At the HSE06+D3(BJ) level, Au2ClF3 [C2] (+5.4% shear strain between [001] and [010]) shows a calculated band gap of 0.6 eV.
At the optB88-vdW level, PbSiAs2 [I-42d] shows a calculated band gap of 0.0 eV.
According to LDA, AsTe2 [R-3m] (in the unit cell of AsSe2) has a calculated band gap of 0.0 eV.
At the HISS level, LuAgP2 [P4/nmm] shows a calculated band gap of 0.0 eV.
At the r2SCAN level, Ca2CuF8 [C2/m] (biaxially strained by +3% in the (010) plane, cell otherwise fixed) shows a calculated band gap of 0.0 eV.
At the r2SCAN level, HgZnSeTe [Pmn21] ([100] axis strained uniaxially by +0.5%) (remark: doubtful: the gap is so narrow that the bands may be crossed or inverted) shows a calculated band gap of 0.1 eV.
At the HSE06 level, TaWNb2Si4P4 [I4mm] shows a calculated band gap of 0.0 eV.
At the HSE06 level, CuN3 [I41/amd] shows a calculated band gap of 2.0 eV. As measured, CuN3 (I41/a) has a band gap of 4.17 eV.
At the HSEsol level, Cd2SnZnO4 [Imm2] shows a calculated band gap of 0.8 eV.
At the r2SCAN+rVV10 level, C20H16Cl4Cu4P4 [P-1] shows a calculated band gap of 1.6 eV.
According to rVV10, C20H14N2O8 [P-1] (8 GPa) (remark: doubtful: the cell isn't fully relaxed) has a calculated band gap of 1.4 eV.
According to DD-r2SCANH, SrPbSn2O6 [P4/nbm] has a calculated band gap of 3.7 eV.
At the r2SCAN level, ZrSi5Ge6 [P3m1] shows a calculated band gap of 0.0 eV.
According to vdW-DF2, Tl2Cu2ZrSe4 [C2/m] (+1% (001) biaxial strain) has a calculated band gap of 0.3 eV.
According to MS-PBEl, Hf2NbSnS8 [P2/m] has a calculated band gap of 0.0 eV.
According to HSE06, In3Al2Sb2As3 [Imm2] (biaxially strained by +3% in the (010) plane, cell otherwise fixed) has a calculated band gap of 0.4 eV.
According to HSE06, URuB4 [Cmmm] ([001] axis strained by +3%, remaining dimensions unchanged) has a calculated band gap of 0.0 eV.
At the CAM-B3LYP level, Ag2CdGeSeTe3 [Aem2] (Cm site ordering, fraction of unlike pairs = 42%) shows a calculated band gap of 2.9 eV.
At the SCAN level, Hf7TiC2N2 [Pmm2] shows a calculated band gap of 0.0 eV.
According to r2SCAN+rVV10, Ni2AuCuIn8 [P422] has a calculated band gap of 0.0 eV.
According to r2SCAN, Rb3KCu2Sb2 [Pm] (-3.6% uniaxial strain along [100], other dimensions held) has a calculated band gap of 1.4 eV.
At the PBEsol level, double perovskite Sr2CrNbO6 (without spin polarization) shows a calculated band gap of 0.0 eV. Experimentally, Sr2CrNbO6 (Fm-3m) has a band gap of 2.36 eV (diffuse reflectance).
At the optB88-vdW level, SnGe11Si2 [R3m] (6 GPa) shows a calculated band gap of 0.0 eV.
According to HSE06, MoFeIr2 [P4/mmm] has a calculated band gap of 0.0 eV.